First-principles data

Calculations on Pt5Au4 in I4/mmm with r²SCAN yield a V/N of 16.2 A^3/atom.
With GGA-PBEsol, we obtain for Ti4Ru5Ge in P4/mmm a V/N of 14.0 A^3/atom.
Calculations on Zr6Co3RuSn6 in P-6 with GGA-PBEsol yield a V/N of 18.8 A^3/atom.
With PET-OMat-S (machine-learned potential), we obtain for Mn3Fe in I4/mmm a V/N of 11.3 A^3/atom.
Calculations on Ag3Hg2In3Te4Se4 in P2 with GGA-PBEsol yield a V/N of 30.4 A^3/atom.
With MACE-MPA-0 (machine-learned potential), we obtain for Hf2TaWSi2 in Pmn21 a V/N of 17.0 A^3/atom.
With PET-OMAD-S (machine-learned potential), we obtain for HfTi2PtAu2Al3 in Amm2 a V/N of 16.8 A^3/atom.
Calculations on wolframite indium tantalate in P2/c with MACE-MPA-0 (machine-learned potential) yield a V/N of 12.5 A^3/atom. Experiment gives InTaO4 (P2/c) a volume of 11.98 Å³/atom (diffraction).
Calculations on TiV5 in Cmmm with r²SCAN+D3(BJ) yield a V/N of 13.6 A^3/atom.
With GGA-PBEsol, we obtain for Zn4SSe2Te in Amm2 a V/N of 22.9 A^3/atom.
With PET-OMAD-S (machine-learned potential), we obtain for Ti4RuAlN2 in P-6m2 a V/N of 12.4 A^3/atom.
Calculations on tin monoxide (SnO) in Pca21 with r²SCAN+rVV10 yield a V/N of 19.0 A^3/atom. When SnO (P4/nmm) is measured, the volume is 17.48 Å³/atom (diffraction).
With bond-order (force field), we obtain for CdZn2Te3 in Imm2 a V/N of 29.4 A^3/atom.
Calculations on Zr3CoNi2Al3 in P-62m with GGA-PBEsol yield a V/N of 15.5 A^3/atom.
With r²SCAN, we obtain for α-TeO2 in P41212 a V/N of 14.9 A^3/atom. In experiments on it, the volume is 14.70 Å³/atom (diffraction).
Calculations on Ti3MoCo2Ge3 in Amm2 with r²SCAN+rVV10 yield a V/N of 14.1 A^3/atom.